Computed values

Compound  Symmetry  Case  Functional  Remark  Magnetic moment per atom [Bohr magnetons per atom]  experimental value
FeNi3  Pm-3m  on the lattice of FePd3  GGA-PBE  -  1.29  unstrained Fe0.25Ni0.75 (alloy, Fm-3m): saturation moment per atom = 1.15 μB (single crystal, 300 K, disordered, volume magnetization)
FePtNi₂ intermetallic  Pmma, no. 51  -  LAK  -  1.33  -
rubidium vanadium fluoride (RbVF₆)  P4₂/mcm, no. 132  -  PBE+U  -  0.00  -
zinc manganese silicide (Zn₂MnSi)  Fm3̄m, no. 225  12 GPa  DFT-LDA  -  0.61  -
calcium ruthenium tin oxide (Ca₂RuSnO₆)  P4/mmm, no. 123  -  SCAN  doubtful: a missing or small moment may come from starting with too little spin, or none  0.00  -
rhombohedral CrBr₃  -  under biaxial strain of -0.5% in the (0001) plane  rev-vdW-DF2  -  0.75  unstrained CrBr3 (R-3): saturation moment per atom = 0.7125 μB (single crystal, 2 K, magnetometry)
cobalt ruthenium silicide (CoRu₃Si₄)  Pm, no. 6  6 GPa  GGA-PBE  -  0.06  -
cobalt iron oxide (CoFe₂O₄)  Fd3̄m, no. 227  5 GPa  GGA-PBE  -  0.44  CoFe2O4 (spinel, Fd-3m) at ambient pressure: saturation moment per atom = 0.529 μB
MnAu2  I4/mmm  +1.6% biaxial strain in the (001) plane  rSCAN  -  1.41  unstrained MnAu2 (I4/mmm): saturation moment per atom = 1.16 μB (in a saturating field, field-induced ferromagnetic state, above 20 kOe)
manganese indium oxide (MnInO₃)  R3, no. 146  4 GPa  GGA-PBE  -  0.20  -
TlTiV2F10  Fdd2  -  PBE+U  -  0.00  -
Fe2CuPtB4  Pm  -  GGA-PBEsol  -  0.06  -
LaMnMg₂ intermetallic  P4/mmm, no. 123  in the unit cell of LaMnAl₂  LAK  -  0.93  -
TiV3O8  C2/m  +2.25% shear strain between [100] and [010]  GGA-PBEsol  -  0.25  -
PdNi intermetallic  P6̄m2, no. 187  under biaxial strain of +1.5% in the (101̄0) plane  AM05  -  0.54  -
L12 Ni₃Pt  -  in the unit cell of PtCu₃  GGA-PBEsol  -  0.63  unstrained Ni3Pt (Cu3Au type (L1_2), ordered, Pm-3m): saturation moment per atom = 0.38 μB (annealed, ordered; extrapolated to 0 K)
Mn2Ni4ZnSi  R-3m  -  GGA-PBEsol  -  1.00  -
LaCo₂In₇ intermetallic  I4/mmm, no. 139  -  GGA-PBE  -  0.10  -
GeCrTe₃  R3̄, no. 148  under biaxial strain of +2% in the (0001) plane  PBE+D3(BJ)  -  0.60  GeCrTe3 (R-3): net moment = 0.6 μB/atom (roughly, at 2 K, by SQUID magnetometry, on a single crystal)
Mn₂NiGaAl₄ intermetallic  Pmmm, no. 47  -  GGA-PBEsol  -  0.59  -
calcium magnesium iron oxide (Ca₂Mg₂Fe₆O₁₃)  Pm, no. 6  -  PBE+U  -  0.43  -
WMoCo₆ intermetallic  P6̄m2, no. 187  -  DFT-LDA  -  0.10  -
barium iron niobium oxide (BaFe₂NbO₆)  R3, no. 146  -  LDA+U  -  0.10  -
manganese telluride (MnTe₂)  Pa3̄, no. 205  under biaxial strain of +3% in the (110) plane  GGA-PBE  -  1.08  -
sodium lanthanum neodymium oxide (Na₂LaNdO₄)  I4̄m2, no. 119  +1% uniaxial deformation along [110]  GGA-PBEsol  -  0.38  -
lanthanum iron aluminum oxide (La₂FeAlO₆)  R3̄, no. 148  under biaxial strain of -0.8% in the (0001) plane  GGA-PBE  -  0.50  -
MoNiSi  F-43m  -  GGA-PBEsol  -  0.45  -
RuAg intermetallic  Cmmm, no. 65  3 GPa  GGA-PBE  doubtful  0.27  -
lanthanum titanium iron silicide (LaTiFe₄Si₄)  C2/m, no. 12  -  r²SCAN+rVV10  -  0.36  -
iron chloride (FeCl₃)  -  sheet  LDA+U  -  0.00  -
YCo₅ intermetallic  P6/mmm, no. 191  -0.75% uniaxial deformation along [0001]  GGA-PBEsol  -  1.14  YCo5 (P6/mmm): net moment = 1.4 μB/atom (at 4 K, by SQUID magnetometry, on a single crystal)
titanium niobium vanadium oxide (Ti₂NbVO₈)  Cmm2, no. 35  12 GPa  r²SCAN  -  0.16  -